compound  symmetry  case  experiment  theory  remark  EA [eV]
(11-20)-oriented ordered Hg0.8Cd0.2Se0.2Te0.8 surface  R3m  4.6 Å film  -  PBEsol  -  3.77
WSSe  -  neutral W-on-S antisite in a sheet, 36-atom cell  -  PBE  doubtful  3.98
(110)-oriented NaCl-type MgSe surface  -  5.8 Å film  -  PBE  -  4.46
rock-salt SnSe  Fm-3m  (001) surface, 9.0 Å film  SnSe (orthorhombic (GeS-type, Pnma)): electron affinity = 4.03 eV ((100) face, photoemission plus optical absorption)  SCAN  -  3.80
(100)-oriented orthorhombic MgGeN2 surface  Pna21  8.3 Å film  -  PBE+D3  -  3.45
antifluorite Rb2Se  Fm-3m  (110) surface, 5.7 Å film  -  PBE0@PBE  -  1.12
B2NP  R3m  (11-20) surface, 8.7 Å film  -  revPBE  -  4.48
SnSSe  Pmn21  nanosheet, 1 layer  -  PBE+D3(BJ)  -  5.18
(11-20)-oriented ordered AlP0.5As0.5 surface  P3m1  9.8 Å film  -  HSE06@PBE  -  3.61
CsRbSnF6  P3m1  (11-20) surface, 9.3 Å film  -  PBEsol  -  3.09
MgAu2SiS4  Pmn21  nanosheet, 2 layers  -  LDA  -  3.82
TiO2 (titanium oxide)  P6222  (10-11) facet, 3.9 Å film  TiO2 (rutile, P42/mnm): electron affinity = 4 eV (single crystal, vacuum-reduced n-type, derived using Au work function 4.9 eV, Au Schottky barrier height)  LAK  -  4.75
(110)-oriented zinc-blende GaP surface  F-43m  7.8 Å film  electron affinity = 3.45 eV (single crystal, (110) face, cleaved surface, approximate preliminary value, photoemission)  PBE0@PBE  -  3.54
β-PbO  -  nanosheet, 1 layer  -  PBE+D3(BJ)  -  2.03
(001)-oriented ordered Ge0.4Si0.6 surface  C2/m  16.0 Å film, hydrogen-capped  -  PBEsol  -  3.86
(11-20)-oriented ordered PbS0.75Se0.25 surface  R-3m  4.3 Å film  -  PBE  -  3.09
(100)-oriented ferroelectric orthorhombic HfO2 surface  -  10.4 Å film  HfO2 (phase not stated): electron affinity = 2.7 eV  RPBE  -  2.78
(11-20)-oriented CuInSSe surface  P3m1  8.0 Å film  -  MS2  -  4.41
(110)-oriented zinc-blende CdTe surface  -  6.9 Å film  CdTe (F-43m): electron affinity = 4.28 eV  PBEsol  -  3.73
(11-20)-oriented ordered Cd0.5Zn0.5S surface  P3m1  5.9 Å film  -  PBEsol  -  3.84
CsTlClBr  P4mm  (110) surface, 6.9 Å film  -  HSE06@PBE  -  1.38
(11-20)-oriented ordered GeS0.5Te0.5 surface  R3m  10.0 Å film  -  HSE06@PBE  -  3.96
(11-20)-oriented AlBN2 surface  P3m1  10.0 Å film  -  HSE06@PBE  -  2.09
GeBiSbTe4  R3m  nanosheet, 1 layer  -  HSEsol  doubtful  4.25